* Ge3Bi2Te6 (R3m), +1.6% biaxial strain in the (0001) plane: rev-vdW-DF2 lattice parameter a 4.346 Å, lattice parameter c 62.88 Å, D<sub>calc</sub> 6.788 g cm⁻³, mean nearest-neighbour (NN) spacing 2.978 Å, distance from tellurium to the closest atom in its first coordination shell 2.861 Å, longest Te–neighbour distance in the first coordination sphere 3.290 Å [lab value: unstrained Ge3Bi2Te6 (R3m): density 7.15 g/cm³ (directly measured density); unstrained Ge3Bi2Te6 (R3m): a = 4.21, c = 61 Å (diffraction)]
* Ga2 In3 Sb5 (R3m, no. 160), -1% biaxial strain in the (0001) plane: PBEsol lattice parameter a 4.454 Å, lattice parameter c 55.48 Å, D<sub>calc</sub> 5.711 g cm⁻³, mean nearest-neighbour (NN) spacing 2.709 Å, distance from antimony to the closest atom in its first coordination shell 2.647 Å, longest Sb–neighbour distance in the first coordination sphere 2.818 Å
* Cr3Ru3AsP2 (Amm2): PBE lattice parameter a 3.747 Å, cell length b 10.70 Å, lattice parameter c 6.172 Å
* In3 Ni1 Pr1 Sn1 (Cmcm, no. 63): PBE lattice parameter a 4.525 Å, cell length b 16.88 Å, lattice parameter c 7.358 Å
* Cr1 Li2 Se2 (P-4m2, no. 115): PBEsol lattice parameter a 4.134 Å, lattice parameter c 5.975 Å, D<sub>calc</sub> 3.639 g cm⁻³, mean nearest-neighbour (NN) spacing 2.524 Å
* Al2 Ba3 Hf3 (P-4m2, no. 115), at 3 GPa: PBEsol lattice parameter a 4.763 Å, lattice parameter c 9.131 Å, D<sub>calc</sub> 8.027 g cm⁻³, mean nearest-neighbour (NN) spacing 3.176 Å, distance from hafnium to the closest atom in its first coordination shell 3.052 Å, longest Hf–neighbour distance in the first coordination sphere 3.368 Å
* Ba2Cd2BiAsF2 (P4mm), -1% biaxial strain in the (001) plane: PBE lattice parameter a 4.530 Å, lattice parameter c 9.974 Å, D<sub>calc</sub> 6.663 g cm⁻³, mean nearest-neighbour (NN) spacing 2.779 Å, distance from bismuth to the closest atom in its first coordination shell 2.998 Å, longest Bi–neighbour distance in the first coordination sphere 2.998 Å
* Zr3Al (Pm-3m): PBE lattice parameter a 4.381 Å, D<sub>calc</sub> 5.936 g cm⁻³, mean nearest-neighbour (NN) spacing 3.098 Å [lab value: a = 4.372 Å (Cu3Au type), density 5.971 g/cm³ (X-ray density)]